Calculated properties

L12 Ni3Ga / r²SCAN (remark: without LO-TO splitting) / top optical phonon 289 cm⁻¹
rhombohedral ordered CdI1.5Cl0.5 (R-3m), +1.6% biaxial strain parallel to (0001), zero out-of-plane strain / PBE+D3(BJ) (remark: without LO-TO splitting) / top optical phonon 169 cm⁻¹
2H-Ge, (0001)-plane biaxial strain: -2.4% / PET-MAD-S 1.6 (machine-learned potential) (remark: without LO-TO splitting) / top optical phonon 301 cm⁻¹ [experimental value: unstrained Ge (4-layer polytype, P63/mmc): highest zone-centre phonon 299 cm⁻¹ (powder, Raman)]
TaNbN2 (P3m1) / PET-OMAD-S (machine-learned potential) (remark: without LO-TO splitting) / top optical phonon 632 cm⁻¹
rhombohedral SbI3 (R-3), +0.5% biaxial strain in the (0001) plane / PBE+D3(BJ) (remark: without LO-TO splitting) / top optical phonon 163 cm⁻¹ [experimental value: unstrained SbI3 (R-3): highest zone-centre phonon 177 cm⁻¹ (powder, Au mode, dispersed in Nujol, infrared absorption)]
rhombohedral ordered Ta0.8Nb0.2C (R-3m) / PET-MAD-S 1.6 (machine-learned potential) (remark: without LO-TO splitting) / top optical phonon 610 cm⁻¹
BaCaTi2O6 (Cmcm) / rigid-ion Morse (force field) (remark: doubtful; without LO-TO splitting) / top optical phonon 854 cm⁻¹
In2SeS (R3m) / PET-MAD-S 1.6+D3(BJ) (machine-learned potential) (remark: without LO-TO splitting) / top optical phonon 276 cm⁻¹
Ca3SiSe (Imma) / MACE-MPA-0+D3(BJ) (machine-learned potential) (remark: without LO-TO splitting) / top optical phonon 240 cm⁻¹
tetragonal AlMoCo6 (P4/mmm) / PET-OMat-S (machine-learned potential) (remark: without LO-TO splitting) / top optical phonon 337 cm⁻¹
monoclinic TaNb2P3 (Cm) / PET-OMat-S+D3(BJ) (machine-learned potential) (remark: without LO-TO splitting) / top optical phonon 425 cm⁻¹
cubic BaF2 (Fm-3m), fixed SrF2 cell / GGA-PBE (remark: without LO-TO splitting) / top optical phonon 322 cm⁻¹ [experimental value: unstrained BaF2 (fluorite, Fm-3m): highest zone-centre phonon 240.9 cm⁻¹ (single crystal, 300 K, Raman spectroscopy)]
Si / GGA-PBE (remark: without LO-TO splitting) / top optical phonon 502 cm⁻¹ [experimental value: highest zone-centre phonon 521 cm⁻¹ (diamond, Raman scattering)]
Al3NPAs (Imm2) / GGA-PBEsol (remark: without LO-TO splitting) / top optical phonon 508 cm⁻¹
SrGa2 (P6/mmm), -3% uniaxial strain along [1-100] / r²SCAN (remark: without LO-TO splitting) / top optical phonon 241 cm⁻¹
NbS2, sheet / GGA-PBE (remark: without LO-TO splitting) / top optical phonon 393 cm⁻¹
rhombohedral HgZnSeTe (R3m), -2% uniaxial strain parallel to [0001] / MACE-MPA-0 (machine-learned potential) (remark: without LO-TO splitting) / top optical phonon 190 cm⁻¹
orthorhombic K4AgInH8 (Cmmm) / PET-OMAD-S (machine-learned potential) (remark: without LO-TO splitting) / top optical phonon 1582 cm⁻¹
K6Cl5I (Cmmm) / PET-OMAD-S (machine-learned potential) (remark: without LO-TO splitting) / top optical phonon 184 cm⁻¹
cubic BN, -2.4% uniaxial strain parallel to [110] / non-SCC DFTB (tight binding) (remark: without LO-TO splitting) / top optical phonon 974 cm⁻¹ [experimental value: unstrained BN (zinc blende, F-43m): highest zone-centre phonon 1055 cm⁻¹ (UV Raman)]
anatase (TiO2), (001)-plane biaxial strain: +2% / r²SCAN (remark: without LO-TO splitting) / top optical phonon 595 cm⁻¹ [experimental value: unstrained TiO2 (anatase, I41/amd): highest zone-centre phonon 639 cm⁻¹ (powder, Raman)]
tetragonal Au2Ag3Zn3 (P4mm) / PET-MAD-S 1.6 (machine-learned potential) (remark: without LO-TO splitting) / top optical phonon 164 cm⁻¹
tetragonal ordered Mg0.5Zn0.5O (P4/mmm), +1.5% uniaxial strain parallel to [110] / GGA-PBEsol (remark: without LO-TO splitting) / top optical phonon 504 cm⁻¹
monoclinic ZnSiO3 (C2/m) / MACE-MPA-0+D3(BJ) (machine-learned potential) (remark: without LO-TO splitting) / top optical phonon 839 cm⁻¹